Calculated properties

Crystal; Symmetry; Method; Debye temperature from elastic wave velocities [K]; observed
tetragonal NbNi; P4/mmm; DFT-PBEsol; 343.9; -
cubic Nb; Fd-3m; PET-OMAD-S (machine-learned potential); 221.3; Nb (bcc, Im-3m): Debye temperature 276 K (calorimetric)